DFT results

PET-OMat-S (machine-learned potential) run on (1 0 0) PdNiGeSi surface (Pmn2_1), film thickness 6.7 Å finished: surface formation energy = 1.2 J/m^2
r²SCAN+rVV10 run on scheelite SrWO4 (I4_1/a), lutetium-on-strontium substitution, doped with 25% lutetium (remark: doubtful: differences from other cells or methods may come from unequal k-meshes, smearings or other settings) finished: maximum site-projected spin moment = 0.370 μ_B
r²SCAN run on Zn5SSe2Te2 (I-4m2), antimony-on-zinc substitution (next to 4 Te), 1 of 15 replaced finished: substitution energy E_sub = 3.4 eV
PBEsol run on MgYNi2Si2 (P-3m1), (11-20) surface, 4.0 Å film finished: density of states within about 0.2 eV of the Fermi energy = 0.785 states/eV per atom
DD-RSH-CAM run on SiN2 (Pa-3), nickel-on-nitrogen substitution, 1 of 32 replaced (remark: doubtful) finished: theoretical largest gap near EF = 3.835 eV
r²SCAN run on YPtSn (P31m), La substituting for Y, 1 in 9 finished: a-axis length = 7.506 Å, c lattice constant = 4.040 Å, mean dopant–neighbour distance over the 11 closest atoms = 3.239 Å, relative variation of the volume per atom = 1.186 %
PBEsol run on Ti2Nb2CN3 (P4/mmm), neutral niobium-on-titanium antisite defect (next to 6 N), 32-atom supercell, elemental reference states finished: ΔEf = 1.4 eV
r²SCAN run on Ba3FeSb2O6 (P-3m1), neutral Sb vacancy, 36-atom cell, from the pure elements (remark: not the ground state) finished: ΔEf = -0.2 eV
PBEsol run on Rh2In2Sn, film, in (10-10) orientation,, ~8 Å thick, indexed on the ordered crystal's axes finished: work function Φ = 4.5 eV
PBEsol+D3(BJ) run on GaSb (R-3m) finished: density of states within about 0.2 eV of the Fermi energy = 0.048 states/eV per atom
PBEsol run on Y6RuSb2 (P-62m), neutral yttrium vacancy defect (12-fold site), 27-atom supercell, elemental reference states finished: ΔEf = 2.2 eV
r²SCAN run on Ba6S5Te (C2/m), antimony-on-tellurium substitution, 1 of 4 replaced finished: net spin magnetic moment per cell = 1 μ_B, maximum site-projected spin moment = 0.595 μ_B
r²SCAN run on Sn7Ge2Si7 (P2), bismuth-on-tin substitution (site 4 of 5), 1 of 14 replaced finished: substitution energy E_sub = 1.2 eV
PBEsol run on MgCd3HgO5 (Cm) finished: density of states within about 0.4 eV of the Fermi energy = 0.134 states/eV per atom
HSEsol run on Ba4Ru3O10 (Cmce) finished: maximum site-projected spin moment = 1.209 μ_B [lab value: ordered moment 1 μB (for Ru, neutron powder diffraction)]
SOGGA run on (0 0 1) GaTaO4 surface (C2/m), film thickness 6.4 Å finished: EA = 3.0 eV
HSE06 run on Fe3Al2Si3 (P-1), tin-on-silicon substitution (6-fold site), 1 of 12 replaced finished: theoretical largest gap near EF = 0.969 eV, theoretical electronic gap between occupied and empty levels = 0.969 eV [lab value: undoped Fe3Al2Si3 (P-1): band gap 0.18 eV (polycrystal, Arrhenius plot of resistivity)]
r²SCAN run on Cd3Zn2Te5 (I-4m2), neutral cadmium vacancy defect (site 1 of 2), 30-atom supercell, elemental reference states finished: ΔEf = 2.9 eV
BLYP run on (10-11) Ag4Sn2Se5 surface (R-3m), film thickness 7.2 Å finished: density of states within about 0.2 eV of the Fermi energy = 0.565 states/eV per atom
SCAN+rVV10 run on WAlO4 (Cmmm) finished: theoretical band gap Eg = 0.0 eV
r²SCAN run on LaIrZn (Imma) finished: a-axis length = 5.190 Å, b lattice parameter = 5.806 Å, c lattice constant = 7.656 Å, calculated density = 11.42 g/cm^3, mean distance to the closest neighbouring atom = 2.821 Å, average distance from Zn to its 6 nearest neighbors = 2.685 Å
HSEsol run on Fe2RuNi2Cu (C2) (remark: doubtful: it includes the strain energy of another functional's geometry) finished: formation energy referenced to the C2 phases of Ru3Ni2Cu and Fe3Ni2Cu = 21.82 meV atom⁻¹
r²SCAN+rVV10 run on HfPdAgIn (F-43m) finished: density of states within about 0.2 eV of the Fermi energy = 0.356 states/eV per atom, Fermi-surface average of vF = 5.740 10⁵ m/s
r²SCAN run on TiRh2Al3, film, in (110) orientation,, thickness t ≈ 8 Å (ordered-cell indices), Ru substitution at the outermost Al sites (remark: doubtful) finished: work function Φ = 4.6 eV
HSE06 run on Mg5ZnN4 (Pmmn), As substituting for N (6-fold site), 1 in 16 (remark: doubtful: it includes the strain energy of another functional's geometry) finished: substitution energy E_sub = 1.4 eV
HSE06 run on Ta2TiO6 (P4_2/mnm), neutral tantalum vacancy defect, 36-atom supercell, elemental reference states (remark: doubtful: it includes the strain energy of another functional's geometry) finished: ΔEf = 0.6 eV
HISS run on RuIr8 (I4/mmm), (110) surface, 17.2 Å film (remark: doubtful: it includes the strain energy of another functional's geometry) finished: surface formation energy = 3.7 J/m^2
rev-vdW-DF2 run on (0 1 0) CuAl2Se3I surface (Cm), film thickness 9.7 Å finished: theoretical smallest valence-to-conduction band gap at the same k-point = 0.989 eV
LDA run on (11-20) Ag3Cu2 surface (R-3m), film thickness 11.1 Å (remark: doubtful: it includes the strain energy of another functional's geometry) finished: surface formation energy = 1.5 J/m^2
r²SCAN run on Hf2Zr2S3Se5 (P1) finished: theoretical largest gap near EF = 0.619 eV, theoretical electronic gap between occupied and empty levels = 0.619 eV
PBEsol run on Ti2FeIr (Fm-3m), (110) surface, 8.5 Å film finished: surface formation energy = 2.3 J/m^2
LDA run on (1 0 0) BaMg2Ge2 surface (I4/mmm), film thickness 6.9 Å finished: density of states within about 0.2 eV of the Fermi energy = 0.467 states/eV per atom